1. Ga₄PAsSb₂ (Pm, No. 6), ε_[100] = +1.2%, uniaxial: DFT-PBE atomic volume 26.0 A^3/atom
2. LiBS₂ (R3m, No. 160), lattice parameters set to LiBSe₂ values: DFT-PBE lowest optical phonon frequency at Γ (imaginary shown as negative) -125.4 cm-1
3. Mg₂ClBr₃, two-dimensional crystal: DFT-HSE06 EA 2.23 eV
4. L10 NiFe (P4/mmm, No. 123), at 5 GPa: EAM (force field) (remark: without LO-TO splitting) highest-frequency Γ mode without LO–TO splitting 538 cm-1
5. cubic TaC: r2SCAN+rVV10 atomic volume 11.1 A^3/atom [expt.: volume = 11.04 Å³/atom (diffraction)]
6. Cu-Ni-In compound CuNi₃In₂ (P6̄m2, No. 187), (0001) biaxial strain, ε = +0.5%: DFT-PBE density of states N(E) averaged over approximately EF ± 0.2 eV 0.486 states/eV per atom
7. Zn₄SiS₆ (Cc, No. 9): PW91 (remark: doubtful: it includes the strain energy of another functional's geometry) enthalpy of formation -0.70 eV per atom
8. orthorhombic NiGe, +2.4% strain along the [100] axis, no transverse cell relaxation: DFT (LDA) density of states N(E) averaged over approximately EF ± 0.2 eV 0.312 states/eV per atom